{"formula": "MgO2", "sg": "Pa-3", "case": "-3% biaxial strain in the (001) plane", "xc": "HSE06", "calculated bandgap energy [eV]": 6.21, "experimental value": "MgO2 (Pa-3): optical gap 4.41 eV (nanostructure, UV-Vis absorption)"}
{"formula": "Nb₂Os", "sg": "P3̄m1", "xc": "r2SCAN", "mean density of states in a window of roughly ±0.2 eV centred on EF [states/eV per atom]": 0.391}
{"formula": "LiCd2GaS4", "sg": "I-42m", "xc": "r2SCAN", "lowest optical-branch frequency at the BZ center (negative for an imaginary mode) [cm⁻¹]": 67.52}
{"formula": "ordered InP₀.₇₅Sb₀.₂₅", "sg": "R3m", "xc": "PET-OMat-S (machine-learned potential)", "bulk elastic modulus [GPa]": 50}
{"formula": "Cu₂TlBSe₄", "sg": "I4̄", "xc": "SevenNet-l3i5+D3(BJ) (machine-learned potential)", "formation energy from the elements [eV/atom]": -0.12}
{"formula": "IrRhIn₂", "sg": "P4/mmm", "xc": "r2SCAN+SOC", "V/N [Å^3/atom]": 16.6}
{"formula": "Sc₂N", "sg": "P3̄m1", "xc": "LDA", "calculated bandgap energy [eV]": 0.00}
{"formula": "CaLaNiCu", "sg": "Amm2", "case": "-4.5% uniaxial strain along [001]", "xc": "HSE06", "calculated bandgap energy [eV]": 0.00}
{"formula": "Mg₃CuGa₂Al₃", "sg": "P6̄2m", "xc": "HSE06", "lowest optical-branch frequency at the BZ center (negative for an imaginary mode) [cm⁻¹]": 121.2}
{"formula": "TiPdZnIn", "sg": "F4̄3m", "xc": "HSE06", "lowest optical-branch frequency at the BZ center (negative for an imaginary mode) [cm⁻¹]": 114.7}
{"formula": "GaAlPSb", "sg": "I2₁2₁2₁", "xc": "HSE06", "V/N [Å^3/atom]": 24.5}
{"formula": "Ag₂HgZrS₂TeSe", "sg": "P1", "xc": "PBEsol", "remark": "doubtful", "electron effective mass m* [m₀]": 0.72}